1. Ru-Cu compound RuCu2 (Fm-3m): PBE crystal density 7.985 g/cm^3, avg. NN distance rNN 2.488 angstrom, lattice parameter a 5.747 angstrom, average Ru-site bond length (8 nearest neighbors) 2.488 angstrom
2. NiO (nickel oxide) (P4/nmm): rev-vdW-DF2 crystal density 5.973 g/cm^3, avg. NN distance rNN 1.901 angstrom, lattice parameter a 3.718 angstrom, unit-cell edge length c 3.003 angstrom, average Ni-site bond length (4 nearest neighbors) 1.901 angstrom [experiment: NiO (cubic, Fm-3m): density 6.67 g/cm³ (298 K)]
3. SnWTe4 (tin tungsten telluride) (P-6m2): rev-vdW-DF2 crystal density 7.912 g/cm^3, avg. NN distance rNN 2.920 angstrom, lattice parameter a 3.624 angstrom, unit-cell edge length c 15.00 angstrom, average Te-site bond length (3 nearest neighbors) 2.920 angstrom
4. Se3 Te1 V1 W1 (P3m1): rev-vdW-DF2 crystal density 7.740 g/cm^3, avg. NN distance rNN 2.557 angstrom, lattice parameter a 3.376 angstrom, unit-cell edge length c 13.03 angstrom, average V-site bond length (6 nearest neighbors) 2.508 angstrom
5. Ag2CdIn2S5 (silver cadmium indium sulfide) (P3m1): PBE+D3(BJ) crystal density 4.677 g/cm^3, avg. NN distance rNN 2.464 angstrom, lattice parameter a 4.085 angstrom, mean first-shell distance ⟨R⟩ for the Cd site 2.496 angstrom
6. LiNa5S6 (lithium sodium sulfide) (Amm2): LDA crystal density 2.184 g/cm^3, avg. NN distance rNN 2.444 angstrom, lattice parameter a 5.155 angstrom, lattice constant b 12.71 angstrom, unit-cell edge length c 7.294 angstrom, average Li-site bond length (6 nearest neighbors) 2.640 angstrom
7. Ge1 Pd4 Si1 (P-6m2): PBEsol crystal density 10.21 g/cm^3, avg. NN distance rNN 2.538 angstrom, lattice parameter a 4.213 angstrom, unit-cell edge length c 5.573 angstrom, mean first-shell distance ⟨R⟩ for the Pd site 2.756 angstrom
8. Ge1 O4 Ti1 (F-43m): PBE crystal density 2.207 g/cm^3, avg. NN distance rNN 1.761 angstrom, lattice parameter a 8.220 angstrom, average Ti-site bond length (4 nearest neighbors) 1.808 angstrom
9. Ni (Fm-3m): PBEsol (remark: doubtful) crystal density 9.373 g/cm^3, avg. NN distance rNN 2.450 angstrom, average Ni-site bond length (12 nearest neighbors) 2.450 angstrom [experiment: density 8.9 g/cm³ (fcc, 298 K)]
10. CdZnSe2 (cadmium zinc selenide) (R3m): PBEsol crystal density 5.523 g/cm^3, avg. NN distance rNN 2.491 angstrom, lattice parameter a 4.135 angstrom, unit-cell edge length c 20.46 angstrom, average Se-site bond length (4 nearest neighbors) 2.543 angstrom
11. Mn (Fm-3m): PBEsol crystal density 8.817 g/cm^3, avg. NN distance rNN 2.446 angstrom, lattice parameter a 3.459 angstrom, average Mn-site bond length (12 nearest neighbors) 2.446 angstrom [experiment: Mn (I-43m): density 7.45 g/cm³ (293 K)]
12. cubic GaP: r2SCAN crystal density 4.135 g/cm^3, avg. NN distance rNN 2.359 angstrom, lattice parameter a 5.449 angstrom, average Ga-site bond length (4 nearest neighbors) 2.359 angstrom [experiment: density 4.13 g/cm³ (zincblende, 300 K), a = 5.451 Å (powder X-ray diffraction)]
13. ScGe2SbSe5 (P3m1): rev-vdW-DF2 crystal density 5.406 g/cm^3, avg. NN distance rNN 2.744 angstrom, lattice parameter a 3.961 angstrom, unit-cell edge length c 15.98 angstrom, mean first-shell distance ⟨R⟩ for the Se site 2.826 angstrom
14. Br1 Cl1 I1 K1 Pb1 (Pmmm): PBEsol crystal density 3.938 g/cm^3, avg. NN distance rNN 3.140 angstrom, lattice parameter a 5.567 angstrom, lattice constant b 5.868 angstrom, unit-cell edge length c 6.306 angstrom, average K-site bond length (12 nearest neighbors) 4.186 angstrom
15. CoPdNi2Ge4 (cobalt palladium nickel germanide) (Pm): PBEsol crystal density 8.685 g/cm^3, avg. NN distance rNN 2.351 angstrom, lattice parameter a 5.402 angstrom, lattice constant b 3.423 angstrom, unit-cell edge length c 5.927 angstrom, β (conventional cell) 90.45 deg
16. FeSi-type CoGe: r2SCAN crystal density 8.777 g/cm^3, avg. NN distance rNN 2.372 angstrom, lattice parameter a 4.635 angstrom, average Ge-site bond length (13 nearest neighbors) 2.666 angstrom [experiment: a = 4.637 Å (FeSi type (B20)); CoGe (Ni3Sn4 type, C2/m): density 8.24 g/cm³ (pycnometric)]